{"compound": "Co3 Ga1 Gd3", "space_group": "No. 63", "method": "r2SCAN meta-GGA", "formation energy [eV per atom]": -0.22}
{"compound": "Cd3 Mg1 S4", "space_group": "No. 215", "method": "r2SCAN+rVV10", "density [g/cm³]": 4.18, "decomposition energy ΔEd (compound minus competing phases) [meV/atom]": 17, "energy of cohesion [eV per atom]": 3.25}
{"compound": "Co4 Fe1 Mn5", "space_group": "No. 123", "method": "r2SCAN+DMFT at 600 K with a fixed double counting", "DMFT-calculated visible light transmission (VLT) through a 10 nm metal layer [%]": 17, "calculated paramagnetic-state gap in the dynamical mean-field theory calculation of optical properties [eV]": 0.0, "ratio of DMFT to DFT optical spectral weight up to 0.5 eV [%]": 41, "DMFT absorption coefficient at 5000 nm [per μm]": 30.2, "5000 nm optical reflectivity within DMFT [%]": 85, "solar absorptance αs of a planar surface (DMFT) [%]": 31.1}
{"compound": "Ba2 Ir1 O6 Rb1", "space_group": "No. 14", "method": "r2SCAN meta-GGA", "formation energy [eV per atom]": -1.86}
{"compound": "Hg2 Mg1 Te3", "space_group": "No. 44", "method": "HSE06 hybrid DFT", "calculated Eg (direct) [eV]": 1.00}
{"compound": "Hg1 Mg2 Se3", "space_group": "No. 36", "method": "r2SCAN meta-GGA", "compression modulus [GPa]": 49}
{"compound": "Cr1 Cu1 O2", "space_group": "No. 166", "system": "temperature: 300, grain: 20, mass of: Cr, mass: 69.7", "method": "Boltzmann equation in r2SCAN+U, with Cr's mass set to 69.7", "remark": "without scattering by spins", "b-axis κL at room temperature (r2SCAN+U, phonon BTE, one element's mass altered) [W/m-K]": 61.24, "κL along c at room temperature (r2SCAN+U BTE, modified mass for one element) [W/m-K]": 73.30, "average lattice thermal conductivity for a grain size of 20 nm at room temperature (BTE, r2SCAN+U, atomic mass of one element changed) [W/m-K]": 12.75}
{"compound": "Na1 O4 Si1 Y1", "space_group": "No. 62", "method": "r2SCAN meta-GGA", "mean atomic volume [Å³/atom]": 13.1, "measured": "Na1 O4 Si1 Y1 (Pna21): volume 13.04 Å³/atom (diffraction)"}
{"compound": "Cr1 Ga1 Mg1 O4", "space_group": "No. 91", "method": "r2SCAN+U", "r2SCAN+U BTE phonon MFP at 50% thermal conductivity accumulation at room temperature [nm]": 221.7, "r2SCAN+U BTE 4ph share of heat-carrying phonon scattering at room temperature [%]": 2.0}
{"compound": "(331) Eu2 H6 Rh1 surface", "space_group": "No. 225", "method": "r2SCAN meta-GGA", "work function Φ [eV]": 2.46}
{"compound": "Ga1 Ti3 Zn2", "space_group": "No. 65", "method": "r2SCAN meta-GGA", "shear modulus G [GPa]": 65, "E-modulus [GPa]": 165}
{"compound": "Bi2 Ge1 Te4", "space_group": "No. 166", "method": "HSE06+D3", "mean atomic volume [Å³/atom]": 30.4, "measured": "volume 29.61 Å³/atom (diffraction)"}